Calculated properties

crystal	symmetry	system	functional	remark	result	lab value
C40 titanium disilicide	No. 180	-	r²SCAN	-	shear elastic modulus 129 GPa; elastic modulus 301 GPa	TiSi2 (Fddd): shear modulus 115 GPa, Young's modulus 255.6 GPa (ceramic, 293 K, hot pressed, grain size 20-30 um)
Cr4Mn3CeO12	No. 204	-	r2SCAN+U	-	ρ 5.75 g/cc; energy above the lowest-energy combination of other phases 13 meV/atom	-
CaV2O6	C2/m	-	HSE06	-	computed minimum direct band gap 4.65 eV; ρ 2.90 g/cc; energy above the lowest-energy combination of other phases -30 meV/atom	-
AlSbO3	No. 14	-	r²SCAN	-	lattice contribution to the thermal conductivity along a at room temperature (Boltzmann transport, r2SCAN functional) 4.60 W/m·K; κ_ph(300 K) parallel to b from the Peierls–Boltzmann equation at the r²SCAN level 5.16 W/m·K; lattice thermal conductivity κ_L in the c direction at room temperature from the phonon BTE with the r2SCAN functional 3.75 W/m·K; κ-weighted median phonon MFP (r2SCAN, BTE, 300 K) 26.4 nm; average LTC at room temperature excluding isotope scattering, from r2SCAN Boltzmann transport calculations 4.52 W/m·K; four-phonon contribution to the total scattering rate of heat-carrying phonons at room temperature (BTE, r2SCAN) 8.4 %	-
La2ON	No. 166	-	GGA-PBEsol	-	ρ 7.40 g/cc; energy above the lowest-energy combination of other phases -12 meV/atom; Fermi-level density of states 0.30 per eV per atom	-
Ti2Te	No. 12	-	r²SCAN	-	net spin moment 0.00 μB per atom	-
Os3Mo	No. 194	-	G0W0@r2SCAN	-	G0W0 electron lifetime at 2 eV 11.6 fs; electron λ_inel (2 eV, G₀W₀) 6.1 nm; electron λ_inel (5 eV, G₀W₀) 1.8 nm; τ_h at 2 eV (G₀W₀) 7.0 fs; hole IMFP at 2 eV (G0W0) 2.5 nm	-
CuGeAsSe	No. 29	temperature: 300	r²SCAN	-	largest eigenvalue of κ_lat (r2SCAN, phonon BTE, T = 300 K) 7.79 W/m·K; average LTC at room temperature excluding isotope scattering, from r2SCAN Boltzmann transport calculations 7.11 W/m·K; 4-phonon to total scattering rate ratio τ_4ph⁻¹/τ_tot⁻¹ for heat-carrying modes at room temperature (r2SCAN) 11.7 %; κ-weighted median phonon MFP (r2SCAN, BTE, 300 K) 165.1 nm; lattice contribution to the thermal conductivity along a at room temperature (Boltzmann transport, r2SCAN functional) 6.96 W/m·K; κ_ph(300 K) parallel to b from the Peierls–Boltzmann equation at the r²SCAN level 6.33 W/m·K	-
AlGaTe3	No. 9	-	r²SCAN	-	ρ 4.93 g/cc; energy above the lowest-energy combination of other phases 7 meV/atom; cohesive energy 3.12 eV/atom	-
Tb5AsSe5	No. 12	(010) facet	r2SCAN+rVV10	-	vacuum work function 3.11 eV	-
NiV2O4(SeO3)2	P-1	-	r2SCAN+DMFT at 600 K with no U on the anions	-	photon energy at which an insulator's DMFT absorption coefficient reaches 5 μm⁻¹ 2.5 eV; α_sol (200 nm film, DMFT) 19 %; DMFT absorption coefficient at 633 nm 0.0 per μm; reflectivity at 633 nm (DMFT) 19 %; energy gap of the paramagnetic state in the DFT+DMFT calculation of optical properties 2.2 eV	-
chromium(II,III) fluoride	No. 15	-	HSE06	-	computed bandgap energy 2.59 eV	-
MgZnGe2As4	I-4	-	TASK	-	computed bandgap energy 1.34 eV	-
Al2Sr3As4	No. 15	-	r2SCAN+rVV10	-	net spin moment 0.00 μB per atom	-
CaTlCsO3	No. 15	-	DD-r2SCANH with spin-orbit coupling	-	computed bandgap energy 3.70 eV	-
germanium telluride	No. 62	-	r²SCAN	-	mean atomic volume 29.9 Å^3/atom	GeTe (Fm-3m): volume 27.27 Å³/atom (diffraction)
NiY2B10	No. 55	-	r2SCAN, from the optical spectrum	-	conduction-electron plasma energy 3.25 eV	-
GeSiSe3	No. 14	-	r2SCAN+D4	-	net spin moment 0.00 μB per atom	-
TaFeLaCaO6	No. 7	-	r²SCAN	-	net spin moment 0.00 μB per atom	-
Cd2HgTe3	No. 9	-	r²SCAN	-	electronic dielectric constant 9.34; lowest optical phonon frequency ω_opt(Γ) 22 cm⁻¹; maximum phonon frequency ω_max 157 cm⁻¹	-
gadolinium niobate	No. 15	-	r²SCAN	-	bulk modulus B 144 GPa	bulk modulus 164 GPa (powder, high-pressure X-ray diffraction)
BiSnLa	No. 63	-	r2SCAN+rVV10	-	mean atomic volume 31.1 Å^3/atom	-
molybdenum sulfide selenide	No. 164	-	the Bethe-Salpeter equation for an X-ray absorption spectrum (on r2SCAN's bands)	-	Bethe–Salpeter S 1s photoabsorption cross section at the lowest-energy peak 0.40 Mb	-
Sn2Rh2Sr	No. 129	-	r2SCAN+rVV10	-	shear elastic modulus 32 GPa; elastic modulus 86 GPa	-
IrFe5Si2	No. 160	-	r²SCAN	-	mean atomic volume 11.7 Å^3/atom	-
Ta2MnZn2O8	No. 15	-	HSE06	-	computed minimum direct band gap 4.09 eV	-
AgPt3Sc4	No. 166	-	r²SCAN	-	net spin moment 0.00 μB per atom	-
Ge2SiAs3	C2/m	-	r2SCAN+D4	-	lattice thermal conductivity along the most conductive direction at room temperature (dispersion-corrected r2SCAN) 37.6 W/m·K	-
Nb2AcCsO7	No. 123	-	HSE06	-	lattice thermal conductivity along the a axis at room temperature from the Boltzmann transport equation with HSE06 4.01 W/m·K; lattice thermal conductivity along the b axis at room temperature from the Boltzmann transport equation with HSE06 4.01 W/m·K; lattice thermal conductivity along the c axis at room temperature (BTE, HSE06) 0.81 W/m·K; Λ_50 at room temperature (phonon BTE, HSE06) 3.2 nm; Tr(κ_L)/3 of the isotope-pure crystal at room temperature from the phonon Boltzmann equation with HSE06 2.95 W/m·K; τ_4ph⁻¹/τ_tot⁻¹ for heat-carrying phonons at room temperature (HSE06, Boltzmann equation) 16.3 %	-
Mg2Cd2TeS3	C2	-	HSEsol	without LO-TO splitting	maximum zone-center phonon frequency (no LO-TO splitting) 349 cm⁻¹	-
CdCa3O4	No. 59	-	derived from AMSET without the carriers' screening of phonons (r2SCAN's bands fitted to HSE06's, with spin-orbit coupling), and from the phonons' Boltzmann equation (r2SCAN)	-	dimensionless figure of merit at 900 K, optimized over hole concentration, with the phonon thermal conductivity scaled from 300 K 0.117	-
Cu3CsO2	No. 164	(0001) facet	r2SCAN+U	-	specific surface energy 0.29 J m⁻²	-